Calculated properties

ordered W0.5Mo0.5Se2 (space group P-6m2, No. 187)
functional: rev-vdW-DF2
remark: without LO-TO splitting
highest zone-center phonon: 343 cm-1

lithium sulfate (space group Cmcm, No. 63)
functional: DFT (PBEsol)
remark: without LO-TO splitting
highest zone-center phonon: 1154 cm-1
expt.: Li2SO4 (P21/c): highest zone-centre phonon 1194 cm⁻¹ (Raman)

Sc3InN4 (space group P4/mmm), +2% uniaxial strain along [100]
functional: PET-MAD-S 1.6 (machine-learned potential)
remark: without LO-TO splitting
highest zone-center phonon: 634 cm-1

Sc2Ge2O5 (space group P-3m1, No. 164)
functional: rev-vdW-DF2
remark: without LO-TO splitting
highest zone-center phonon: 528 cm-1

ordered Si0.5Ge0.5 (space group I-4m2, No. 119), biaxially strained by -2.4% in the (001) plane, cell otherwise fixed
functional: GFN1-xTB (tight binding)
remark: without LO-TO splitting
highest zone-center phonon: 473 cm-1
expt.: Si0.5Ge0.5 (diamond-type random alloy, Fd-3m): highest zone-centre phonon 490 cm⁻¹ (film, 300 K, Raman scattering)

cubic perovskite MoBaO3 (space group Pm-3m, No. 221)
functional: DFT (PBE)
remark: without LO-TO splitting
highest zone-center phonon: 522 cm-1

ordered Hf0.5Ti0.5N (space group R3m, No. 160)
functional: PET-OMAD-S (machine-learned potential)
remark: without LO-TO splitting
highest zone-center phonon: 542 cm-1

ordered Zr0.4Hf0.6N (space group R-3m, No. 166)
functional: PET-OMat-S (machine-learned potential)
remark: without LO-TO splitting
highest zone-center phonon: 502 cm-1